DFT results

1. cyclododecasulfur (S): r2SCAN+D3(BJ) cell volume per atom 25.6 Å3/atom [observed: volume 26.05 Å³/atom (diffraction)]
2. Al4 Cu2 Ni3 Pt1 in P3m1, -0.5% biaxial strain in the (10-10) plane: PW91 cell volume per atom 14.1 Å3/atom
3. Al1 Th1 in Cmcm, +2.4% uniaxial strain along [100]: DFT-PBEsol cell volume per atom 26.1 Å3/atom
4. B1 InN: PW91 cell volume per atom 12.9 Å3/atom [observed: InN (P63mc): volume 15.39 Å³/atom (diffraction)]